Calculated properties

- rock-salt HfN (Fm-3m): r2SCAN Drude plasma frequency 9.3 eV, Fermi-surface rms of the electron group velocity 1.14 ×10⁶ m/s, total density of states at EF (spin up + spin down) 0.30 per eV per atom, λ 0.96, electron-phonon coupling parameter for transport 1.32, λtr-weighted median phonon energy 16 meV; vs observed: HfN (Fm-3m): plasma energy 8.01 eV (film, 295 K, Drude-Lorentz fit to published optical spectra)
- beta1-PdZn: r2SCAN ħω_p,a 6.4 eV, plasma frequency ωp along c 9.2 eV
- Ca2Pt3Si (R-3m, #166): r2SCAN ħω_p,a 4.0 eV, plasma frequency ωp along c 6.5 eV
- Y2BiSb (R-3m, #166): r2SCAN ħω_p,a 2.1 eV, plasma frequency ωp along c 2.1 eV